Simulation summary

Formula	Space group	Case	Theory	Remark	Cell volume per atom [Å^3/atom]	measured
RbO3Br	R3m	+1% biaxial strain in the (0001) plane	DFT (r2SCAN)	-	18	-
wurtzite ZnS	P63mc	+1% uniaxial strain along [0001]	AM05	-	19	unstrained ZnS (P63mc): volume 19.81 Å³/atom (diffraction)
hcp Sc	P63/mmc	-	DFT (PBE)	-	25	volume 24.81 Å³/atom (diffraction)
alpha-Ta2C	P-3m1	at 6 GPa	rev-vdW-DF2	-	13	Ta2C (P-3m1) at ambient pressure: volume 13.77 Å³/atom (293 K, diffraction)
ordered Mg0.5Zn0.5Te	P-4m2	-1.5% biaxial strain in the (001) plane	LAK	-	32	-
In	I4/mmm	at 2 GPa	DFT (r2SCAN)	doubtful: it relaxed to a cell whose proportions differ from the given one's by over 8%	25	In (I4/mmm) at ambient pressure: volume 25.49 Å³/atom (diffraction)
Sr5Pb3	I4/mmm	-	DFT (PBE)	-	39	-
Zr4CN3	Pm-3m	-	DFT (PBEsol)	-	12	-
hexagonal diamond Si	P63/mmc	+3% biaxial strain in the (0001) plane	PET-OMAD-S (machine-learned potential)	-	21	unstrained Si (Fd-3m): volume 20.02 Å³/atom (diffraction)
ordered Hf0.25Zr0.75N	Pm-3m	-	PET-OMAD-S (machine-learned potential)	-	12	-
BiMgK	P4/nmm	-	DFT (PBE)	-	34	-
tetragonal YC2	I4/mmm	at 12 GPa	r2SCAN+SOC	-	13	YC2 (I4/mmm) at ambient pressure: volume 13.95 Å³/atom (diffraction)